First-principles data

## InSc<sub>4</sub>N<sub>5</sub> [#166], +3% biaxial strain in the (0001) plane
r2SCAN meta-GGA results
strain component in the direction normal to (0001): -1.347 %

## AlIn<sub>2</sub>N<sub>3</sub> [#44]
DFT (PBE) results
V/N: 14 A^3/atom

## CoRu<sub>2</sub>Ba<sub>3</sub>O<sub>9</sub> [#164]
PBE+U results
largest atomic spin magnetic moment: 2.750 Bohr magnetons

## ZnBeSeTe [#25], +1.2% biaxial strain in the (100) plane
PBE+D3(BJ) results
lowest ω<sub>opt</sub>(Γ) (< 0 if imaginary): 42.94 cm⁻¹
average electronic part of the relative permittivity: 7.224

## Mn<sub>2</sub>La<sub>2</sub>N<sub>3</sub>Cl<sub>3</sub> [#187]
DFT (PBEsol) results
remark: doubtful: it includes the strain energy of another functional's geometry
formation energy: -0.9 eV/atom

## indium(III) sulfide [#166]
PET-OMat-S+D3(BJ) (machine-learned potential) results
V/N: 22 A^3/atom
expt.: In2S3 (R-3c): volume 21.83 Å³/atom (diffraction)

## zinc telluride [#216]
revPBE+D3(BJ) results
shear modulus (VRH average): 22.66 GPa
VRH-averaged elastic modulus E: 59.30 GPa
second-order elastic constant C<sub>11</sub>: 70.19 GPa
second-order elastic constant C<sub>12</sub>: 42.29 GPa
second-order elastic constant C<sub>44</sub>: 31.37 GPa
expt.: shear modulus 23.5 GPa, Young's modulus 61.1 GPa, C11 71.5 GPa (cubic, single crystal, 298 K), C12 40.78 GPa (cubic, single crystal, 298 K, constant E), C44 30.8 GPa (cubic)

## 1T-titanium diselenide, +0.8% biaxial strain in the (0001) plane
rev-vdW-DF2 results
calculated band gap: 0.0 eV
expt.: unstrained TiSe2 (1T, normal state (1x1x1), P-3m1): band gap 0.08 eV (300 K, ARPES)

## Zr<sub>2</sub>BiNaO<sub>6</sub> [#225]
MACE-MPA-0 (machine-learned potential) results
formation energy: -2.5 eV/atom

## Ti<sub>2</sub>ZrHfN<sub>4</sub> [#160]
PET-OMAD-S (machine-learned potential) results
V/N: 10 A^3/atom

## CoCu3Al5 [P2/m]
EAM (force field) results
remark: without LO-TO splitting
top zone-centre optical mode: 334 cm⁻¹

## Zn<sub>2</sub>PBr [#160]
PBE+D3(BJ) results
V/N: 23 A^3/atom